Simulation summary

Crystal & Space group & System & Theory & Remark & Result & experiment \\
\hline
V₂S₂SeTe & P3m1 & - & vdW-DF-cx & - & density of states within about 0.2 eV of the Fermi level 0.552 states/eV per atom; spin polarisation near the Fermi level -8.65 %; largest spin moment on one atom 0.856 μB & - \\
Ba₃ZrNb₂O₉ & P3̄m1 & - & DFT (PBE) & - & density of states within about 0.4 eV of the Fermi level 0.239 states/eV per atom; shear modulus (Hill average) 87.15 GPa; Young's modulus (Hill average) 221.7 GPa; elastic constant C11 273.6 GPa; elastic constant C12 101.8 GPa; elastic constant C13 110.8 GPa & - \\
CaZn₂O₃ & C2 & - & DFT (PBE) & - & calculated band gap 1.84 eV & - \\
Heusler MnCo2Sb & Fm-3m & - & DFT (PBE) & - & mean Fermi velocity 5.184 10⁵ m/s; largest spin moment on one atom 3.476 μB; Drude plasma energy (mean over directions) 4.893 eV; resistivity times mean free path, ρλ (mean over directions) 15.48 10⁻¹⁶ Ω m² & - \\
AlNbO₄ & Pbcn & +2.4% equibiaxial strain in (001) & DFT (PBEsol) & - & volume 10.3 Å³/atom & - \\
ReTe2 & Pa-3 & - & PW91 & doubtful & density of states within about 0.4 eV of the Fermi level 0.989 states/eV per atom & - \\
HfAsI & P3m1 & +1% equibiaxial strain in (0001) & PBE+D3(BJ) & without LO-TO splitting & highest zone-center phonon frequency 210 cm-1 & - \\
Sn6SSe2Te3 & C2/m & - & DFT (PBE) & - & formation energy -0.35 eV/atom & - \\
Mn2Fe3Pt4Ni3 & Amm2 & +1.5% uniaxial strain along [001] & MACE-MPA-0 (machine-learned potential) & - & energy relative to the unstrained cell 2.101 meV/atom; uniaxial stress, positive in tension 3.239 GPa & - \\
Pb₂SSe & Amm2 & - & r²SCAN+rVV10 & - & formation energy -0.66 eV/atom & - \\
Ge & - & - & PET-OMat-S (machine-learned potential) & - & volume 24.0 Å³/atom & volume 22.63 Å³/atom (diffraction) \\
In₂CO & R3̄m & uniaxial [0001] strain of -0.8% & SevenNet-l3i5 (machine-learned potential) & - & energy relative to the unstrained cell 0.412 meV/atom; uniaxial stress, positive in tension -1.158 GPa & - \\
BaCO₃ & Pnma & - & SCAN & - & calculated smallest direct gap 4.796 eV & - \\
L12 Pd₃Fe & - & +2.4% equibiaxial strain in (001) & WC & - & net magnetic moment 1.07 μB/atom & unstrained Pd3Fe (Cu3Au type, Pm-3m): saturation moment per atom 1.09 μB (0 K, ordered state) \\
KBe₂BO₃F₂ & R32 & uniaxial [112̄0] strain of -1.6% & mBJ & doubtful: the pseudopotential, basis or grid may have caused an error & calculated smallest direct gap 10.08 eV & unstrained KBe2BO3F2 (R32): optical gap 8.43 eV (UV absorption edge) \\
tetragonal γ-LiAlO₂ & - & -0.8% equibiaxial strain in (001) & PET-MAD-S 1.6+D3(BJ) (machine-learned potential) & - & energy relative to the unstrained cell 0.637 meV/atom; mean in-plane stress, positive in tension -1.246 GPa & - \\
Ni₂AsBr & P4̄m2 & uniaxial [100] strain of +3.6% & DFT (PBEsol) & - & calculated band gap 0.00 eV & - \\
GeBr₂ & - & nanosheet & DFT (PBE) & - & electron affinity 4.26 eV & - \\
HfZr₂SnS₈ & C2/m & +3% (001) biaxial strain, out-of-plane dimension fixed & DFT (PBE) & - & mean distance to the nearest neighbour 2.592 Å; shortest distance from Sn to its first shell of neighbours 2.616 Å; longest distance from Sn to its first shell of neighbours 2.621 Å & - \\
La₂PtZnGe₂ & P6̄m2 & - & PET-OMAD-S (machine-learned potential) & without LO-TO splitting & highest zone-center phonon frequency 216 cm-1 & - \\
Pd₂Au & Immm & +2.25% [100]/[010] shear strain & DFT (PBEsol) & - & mean distance to the nearest neighbour 2.759 Å; shortest distance from Au to its first shell of neighbours 2.769 Å; longest distance from Au to its first shell of neighbours 2.814 Å & - \\
MnCdNF & P6̄m2 & pressure: 5 GPa & DFT (PBEsol) & - & largest spin moment on one atom 4.389 μB & - \\
wurtzite AlP & - & - & PET-MAD-S 1.6 (machine-learned potential) & without LO-TO splitting & highest zone-center phonon frequency 436 cm-1 & - \\
HfWO₄ & Pc & - & DFT (PBE) & - & volume 11.1 Å³/atom & - \\